compound	space group	case	method	remark	result	expt.
Pd1 Pt1 Si2	P2₁/m	-	DFT-PBE	-	DOS within ~0.2 eV of EF 0.248 states/eV per atom	-
TaGe2	P6222	(0001) surface, 9.0 Å film	DFT-PBE	-	DOS within ~0.2 eV of EF 0.794 states/eV per atom	-
PtAgCuZn	Pmm2	-	r²SCAN+D3(BJ)-ATM+SOC	-	DOS within ~0.2 eV of EF 0.291 states/eV per atom; mean Fermi velocity ⟨vF⟩ 8.392 10⁵ m/s	-
Nb1 Se1 Te1	P6₃mc	-	DFT (LDA)	-	DOS within ~0.2 eV of EF 1.016 states/eV per atom	-
β-FeB	-	-	DFT-PBEsol	-	DOS within ~0.2 eV of EF 0.785 states/eV per atom; spin polarisation in the vicinity of the Fermi level -76.29 %; maximum local spin moment 1.177 μB	ordered moment = 1.1 μB (for Fe, 4 K, magnetisation)
Pt1 Rh1(112̄0) slab	R3̄m	6.8 Å slab	DFT-PBEsol	-	DOS within ~0.2 eV of EF 1.876 states/eV per atom	-
PdNi3GeSi	P21/m	(010) surface, 3.8 Å film	DFT-PBE	-	DOS within ~0.2 eV of EF 0.979 states/eV per atom	-
LaFeSi	P4/nmm	(100) surface, 8.1 Å film	DFT-PBEsol	doubtful	DOS within ~0.2 eV of EF 1.208 states/eV per atom	-
Ni1 Pd1(112̄0) slab	R3̄m	8.0 Å slab	DFT-PBE	-	DOS within ~0.2 eV of EF 1.577 states/eV per atom; spin polarisation in the vicinity of the Fermi level -78.81 %; maximum local spin moment 0.911 μB	-
hexagonal close-packed Li(0001) slab	-	5.1 Å slab	DFT-PBE	-	DOS within ~0.2 eV of EF 0.535 states/eV per atom	-
Ir	-	-	r²SCAN+rVV10	-	DOS within ~0.2 eV of EF 0.905 states/eV per atom; mean Fermi velocity ⟨vF⟩ 7.961 10⁵ m/s	-
Zr2NbCN2	Imm2	-	optB88-vdW	-	DOS within ~0.2 eV of EF 0.330 states/eV per atom	-
rock-salt CrN	Fm3̄m	-	DFT-PBEsol	not the ground state	DOS within ~0.2 eV of EF 1.182 states/eV per atom; mean Fermi velocity ⟨vF⟩ 2.459 10⁵ m/s; spin polarisation in the vicinity of the Fermi level 57.41 %; maximum local spin moment 1.801 μB	ordered moment = 2.4 μB (for Cr, in the orthorhombic phase below the Néel point, by neutron diffraction)
FeB-type HfSi(100) slab	-	10.4 Å slab	rVV10	-	DOS within ~0.2 eV of EF 0.571 states/eV per atom	-
Ni1 Sn8 Zn1(100) slab	C222	6.5 Å slab	DFT-PBEsol	-	DOS within ~0.2 eV of EF 0.344 states/eV per atom	-
Cu2 Sb1	-	(001) surface slab, roughly 12 Å in thickness, outermost Sb sites occupied by Pb	DFT-PBE	-	DOS within ~0.2 eV of EF 0.404 states/eV per atom	-